r2SCAN predicts that K₂Mn₃FeAs₄ (space group P4₂/mcm, #132) has a mean atomic volume of 22.8 Å3/atom.
r2SCAN+U predicts that Fe₃CrO₆ (space group C2, #5) has a mean atomic volume of 10.8 Å3/atom.
r2SCAN gives Cs₄Sc₅S₁₀ (space group C2/m, #12) a mean atomic volume of 26.8 Å3/atom.
PBE0 predicts that RaHfF₆ (space group P3m1, #156) has a mean atomic volume of 18.9 Å3/atom.
r2SCAN gives LaIr₂Sn₂ (space group P4/nmm, #129) a mean atomic volume of 21.9 Å3/atom.
r2SCAN+U predicts that MnTiO₄ (space group I4₁md, #109) has a mean atomic volume of 9.9 Å3/atom.
r2SCAN+D4 gives Ge₂Te (space group P3̄m1, #164) a mean atomic volume of 26.4 Å3/atom.
r2SCAN+rVV10 gives Ag₂HgS₂ (space group P2₁/c, #14) a mean atomic volume of 23.0 Å3/atom. In the lab, it shows a volume of 20.34 Å³/atom (diffraction).
r2SCAN+rVV10 gives Be₃HCl₅ (space group Cc, #9) a mean atomic volume of 22.0 Å3/atom.
r2SCAN+rVV10 gives ScGeF₅ (space group Ama2, #40) a mean atomic volume of 15.7 Å3/atom.
r2SCAN+rVV10 predicts that YCu₃Te₃ (space group R3̄, #148) has a mean atomic volume of 23.4 Å3/atom.
r2SCAN+rVV10 gives CaMgP₂Se₆ (space group P1̄, #2) a mean atomic volume of 23.7 Å3/atom.
r2SCAN+rVV10 gives CuTeCl (space group P4₁22, #91) a mean atomic volume of 25.4 Å3/atom.
r2SCAN predicts that MnFeScO₄ (space group P4̄m2, #115) has a mean atomic volume of 11.4 Å3/atom.
r2SCAN gives BaSrPtH₆ (space group C222₁, #20) a mean atomic volume of 13.3 Å3/atom.
r2SCAN+D4 gives (C₂H₆SBr)₂(TeBr₆) (space group P1̄, #2) a mean atomic volume of 18.8 Å3/atom.